First-principles data

compound, symmetry, system, lab value, method, remark, result
Ag3SCl2, Immm, -, -, LDA, -, density of states within about 0.2 eV of the Fermi level 0.375 states/eV per atom
GeSi5, P-3m1, under uniaxial strain of -2% in the [0001] direction, -, GLLB-SC, -, mean electron mass 0.30 electron masses
ZnPd2In, P63/mmc, -, -, GAM, -, volume 19 Å³ per atom
BN, Fmm2, +1.5% shear strain between [100] and [010], -, N12-SX, -, mean electron mass 0.46 electron masses
Mo5Ge, Cmmm, -, -, r2SCAN, -, density 9.931 g/cm³; mean distance to the nearest neighbour 2.699 Å; lattice constant a 4.332 Å; lattice constant b 13.24 Å; lattice constant c 3.221 Å; mean distance from the Mo site to its first shell of neighbours 2.874 Å
Mg3NbO4, Cmmm, -, -, r2SCAN, -, elastic Debye temperature 758.4 K
Sr2CoPd3Al4, P-4m2, in the Sr2CoPd3Ga4 lattice, -, PBEsol, -, computed band gap 0.0 eV
Fe2Ga2S5, P63/mmc, -, -, r2SCAN+rVV10, -, volume 17 Å³ per atom
LaCdPb, P63mc, -, -, OFR2, -, density of states within about 0.2 eV of the Fermi level 0.660 states/eV per atom
CuMoFe2Pt4, P4/mmm, ε_biax = +1.5% in the (001) plane, -, CHGNet 0.3.0 (machine-learned potential), -, volume 14 Å³ per atom
CdCl3, C2, -, -, PET-OMAD-S (machine-learned potential), -, volume 31 Å³ per atom
HfIr5Al4, P4/mmm, -, -, PBEsol, without LO-TO splitting, top optical phonon 439 cm⁻¹
C26H12F2N2O4, P21/c, at 2 gigapascals, "C26H12F2N2O4 (P21/c) at ambient pressure: volume 10.64 Å³/atom (295 K, diffraction)", HSE06+D3, -, volume 9 Å³ per atom
Rb2LiInH6, Fm-3m, -, -, PBEsol, without LO-TO splitting, top optical phonon 1319 cm⁻¹
ZrTiZnGa, I-4m2, -, -, rSCAN, doubtful: it includes the strain energy of another functional's geometry, energy of formation -0.4 eV per atom
Ta3Nb4, I4/mmm, -, -, HSE06, -, density of states within about 0.2 eV of the Fermi level 1.139 states/eV per atom
silicon dioxide (SiO2), I41/amd, -, -, r2SCAN, -, energy relative to the Pa-3 structure -325.2 meV/atom
C20H20S2, P-1, at 1 GPa, "C20H20S2 (P-1) at ambient pressure: volume 10.03 Å³/atom (300 K, diffraction)", r2SCAN+D3(BJ), -, volume 9 Å³ per atom
K3AsP2, C2/c, -0.8% uniaxial strain along [100], -, optPBE-vdW, -, volume 34 Å³ per atom
vanadium disulfide (VS2), P-6m2, -, -, r2SCAN+D3(BJ), -, reflectance at 589 nm 41.35 %; refractive index at 589 nm 3.853; extinction coefficient at 589 nm 1.651; refractive index at 193 nm 1.220; extinction coefficient at 193 nm 1.870
CoAg2Cu2, I4/mmm, -, -, PBEsol, without LO-TO splitting, top optical phonon 250 cm⁻¹
arsenic monoselenide (AsSe), C2/c, at 3 gigapascals, -, rMS-RPBEl, -, computed smallest direct gap 1.007 eV
Sc2Si4O11, P-1, under uniaxial strain of +0.8% in the [100] direction, -, GW (G0W0@HSE06), -, computed band gap 7.7 eV
Fe2Ru9Cu, P4/mmm, -, -, r2SCAN, doubtful, volume 13 Å³ per atom
Ge4Si5C3, Pm, -, -, BLYP, -, computed band gap 0.0 eV
B2 TiPt, -, -, volume 16.26 Å³/atom (diffraction), HSE06, -, volume 16 Å³ per atom
calcium orthovanadate (Ca3V2O8), C2/m, -, "Ca3V2O8 (R3c): optical gap 3.5 eV (fundamental absorption boundary, optical absorption)", GW (G0W0@r2SCAN), -, computed smallest direct gap 5.999 eV
CuPtPd4Au2, I4/mmm, -, -, r2SCAN+rVV10, -, volume 15 Å³ per atom
MgZnPbVO6, R3, -, -, PBEsol, -, density of states within about 0.2 eV of the Fermi level 0.375 states/eV per atom
TiSn3SSe7, Pm, -, -, LDA, -, density of states within about 0.4 eV of the Fermi level 0.337 states/eV per atom
ZrNiSi, Pnma, -, -, r2SCAN, -, energy of formation -0.9 eV per atom
C4H12F4O2Se2Sn2, P-1, -2.4% uniaxial strain along [100], -, PBEsol+D3(BJ), doubtful: the cell may not be fully relaxed, mean electron mass 1.62 electron masses